Calculated properties

revTPSS gives Ta$_3$GaC [Cmcm] a crystal density of 14.41 g/cm^3 and a DOS at E$_F$ of 0.40 per eV per atom.
r²SCAN gives interstitial helium in ordered Cd$_{0.5}$Zn$_{0.5}$Te [P$\bar{4}$m2] a He binding energy (one added atom) of -0.39 eV, a change in cell volume induced by one extra helium atom of 4.0 Å3 and a change in total cell magnetisation on addition of one helium atom of 0.00 μ_B.
the study of doping limits (r2SCAN, against HSE06's band edges) gives Ba2CaC6O6N6 [R-3] an n-type pinning energy below the CBM of 1.33 eV and a p-type pinning energy relative to the VBM of 1.88 eV.
r2SCAN+rVV10 predicts that a neutral cadmium monovacancy in Hg$_2$CdZnS$_4$ [I$\bar{4}$2m] has a ΔM$_{tot}$ per vacancy of 0.00 μ_B.
RPBE gives cubic antiperovskite Ca$_3$BiN an adsorption energy of atomic hydrogen at the GGA-RPBE level of -0.56 eV.
r2SCAN+U predicts that CdV2O4 [I41/a] has a crystal density of 5.59 g/cm^3 and an energy above the lowest-energy combination of other phases of -22 meV per atom. In the lab, CdV2O4 (Fd-3m) shows a density of 5500 kg/m³.
r²SCAN gives the (11$\bar{2}$0) face of Nb$_2$Co$_3$Ga [P6$_3$/mmc] (slab: large) a r2SCAN-calculated oxygen adsorption energy ΔE_O of -2.184 eV.
r²SCAN predicts that cubic TbCu₄Ag [F4̄3m, #216] has an E$_{form}$ of -0.24 eV/atom.
r²SCAN predicts that CaSc$_7$Hf$_{16}$N$_{16}$ [Fmmm] has a crystal density of 10.04 g/cm^3, an energy above the lowest-energy combination of other phases of 152 meV per atom, a cohesive energy of 6.77 eV/atom and a DOS at E$_F$ of 0.49 per eV per atom.
r²SCAN predicts that the (114) face of Pd$_5$Au$_2$Sb [I4/mmm] has a vacuum work function of 4.97 eV.
the study of a defect (r2SCAN, against HSE06's band edges) gives interstitial carbon in SrCa$_2$O$_3$ [P$\bar{3}$m1] an energy of formation of the defect with the Fermi energy at the gap centre, in the growth limit that favours it of 5.59 eV and an interstitial formation energy at mid-gap (elemental reference) of 5.59 eV.
r²SCAN gives AgP2 [P21/c] an E$_{form}$ of -0.05 eV/atom. In experiments on it, the formation enthalpy is -44.3 kJ/mol.
r2SCAN+rVV10 gives O3-NaCrO2 [R-3m] a site magnetic moment (max.) of 2.41 μ_B, a net magnetization of 0.00 T and an energy of the lowest non-ferromagnetic order relative to the ferromagnetic state of -35 meV per magnetic atom.
r²SCAN gives VMo [Cmmm] a bulk modulus K of 235 GPa.
HSE gives CsLa$_3$O$_5$ [Pnma] an average volume per atom of 21.4 Å^3/atom.
r²SCAN gives Fe$_5$CoGa$_2$ [Pbam] a bulk modulus K of 163 GPa.
HSE predicts that ZnSnF$_4$ [P$\bar{1}$] has a theoretical E$_{gap}$ of 4.11 eV.
r²SCAN predicts that MnF2 [Fm-3m] has a site magnetic moment (max.) of 4.37 μ_B, a net magnetization of 0.00 T and an energy of the lowest non-ferromagnetic order relative to the ferromagnetic state of -13.1 meV per magnetic atom. In the lab, MnF2 (P42/mnm) shows an ordered moment of 5.12 μB (for Mn, neutron powder diffraction).
r2SCAN+rVV10 predicts that Na$_6$Fe(SO$_4$)$_4$ [P2$_1$/c] (remark: the magnetic order is undecided) has a magnetic moment per atom of 0.15 μB/atom.
r2SCAN+rVV10 predicts that Sc$_6$As$_2$S [P$\bar{6}$2m] has an E$_{form}$ of -1.15 eV/atom.
r²SCAN predicts that interstitial selenium in Pd$_6$Ag$_3$Te [P2$_1$/m] has a change in cell volume induced by one extra selenium atom of 29.5 Å3 and a change in total cell magnetisation on addition of one selenium atom of 0.00 μ_B.
r2SCAN+rVV10 predicts that Sc$_2$GeSe [R$\bar{3}$m] has a magnetic moment per atom of 0.00 μB/atom.
r²SCAN gives the (101) face of Cu$_2$GeSe$_2$S [Imm2] (remark: on the Cu2Ge side of (101), C next to Cu, O to Ge, at a higher saddle than the lowest, with the bond at 1.27 Å) a transition-state (TS) energy for CO$_2$ splitting at the r2SCAN level of 1.52 eV.
r²SCAN predicts that LaMoO$_3$ [Pnma] has a crystal density of 7.11 g/cm^3, an energy above the lowest-energy combination of other phases of 77 meV per atom and a cohesive energy of 6.43 eV/atom.